{"formula": "cubic HfCrRuAl", "sg": "F4̄3m", "xc": "hybrid DFT (HSE06)", "computed energy band gap [eV]": 0.59}
{"formula": "tetragonal Pb₄MgSeTe₄", "sg": "I4/mmm", "case": "constrained to the Pb₄CdSeTe₄ lattice", "xc": "SCAN+rVV10", "computed energy band gap [eV]": 1.00}
{"formula": "orthorhombic MgCu₂O₃", "sg": "Pmmn", "case": "ε_[100] = -0.5%, uniaxial", "xc": "DFT (r2SCAN)", "computed energy band gap [eV]": 0.00, "expt.": "unstrained MgCu2O3 (Pmmn): band gap 1.0 eV"}
{"formula": "orthorhombic Mn₃Co₂Ni₇", "sg": "Pmmm", "case": "P = 12 GPa", "xc": "DFT (LDA)", "computed energy band gap [eV]": 0.00}
{"formula": "L21 InMnAu₂", "case": "constrained to the MgMnAu₂ lattice", "xc": "PBEsol+DMFT", "computed energy band gap [eV]": 0.00}
{"formula": "triclinic C₄H₆N₄O₃S₂", "sg": "P1̄", "case": "biaxially strained by -1% in the (100) plane", "xc": "HSE06+D3(BJ)", "computed energy band gap [eV]": 4.42}
{"formula": "cubic HfPd₃", "sg": "Pm3̄m", "xc": "DFT-PBEsol", "computed energy band gap [eV]": 0.00}
{"formula": "monoclinic C₂H₅N₃O₃", "sg": "Cc", "case": "P = 3 GPa", "xc": "r2SCAN+D3(BJ)", "computed energy band gap [eV]": 3.43}
{"formula": "InAlS3", "sg": "R3c", "case": "+1% biaxial strain in the (0001) plane", "xc": "GW (G₀W₀@PBE)", "computed energy band gap [eV]": 2.43}
{"formula": "monoclinic Ba₃Bi₂P₄", "sg": "C2/c", "xc": "LC-ωPBE", "computed energy band gap [eV]": 5.51}
{"formula": "tetragonal Ba₂RuPbS₆", "sg": "P4/mmm", "case": "P = 1 GPa", "xc": "hybrid DFT (HSE06)", "computed energy band gap [eV]": 0.00}
{"formula": "ZrNAt", "sg": "Pmmn", "xc": "DFT-PBEsol", "computed energy band gap [eV]": 0.67}
{"formula": "orthorhombic Co₂Cu₂NiAg", "sg": "Amm2", "xc": "BEEF-vdW", "computed energy band gap [eV]": 0.00}
{"formula": "N-niobia", "case": "biaxially strained by -1% in the (001) plane", "xc": "EV93", "computed energy band gap [eV]": 2.21, "expt.": "unstrained Nb2O5 (phase not stated): band gap 3.48 eV"}
{"formula": "tetragonal LaCuSe", "sg": "P4/nmm", "case": "constrained to the LaAuSe lattice", "xc": "MS0", "computed energy band gap [eV]": 0.00}
{"formula": "Te2SeSO8", "sg": "Cm", "case": "-1.6% uniaxial strain along [100]", "xc": "DD-r2SCANH", "computed energy band gap [eV]": 5.02}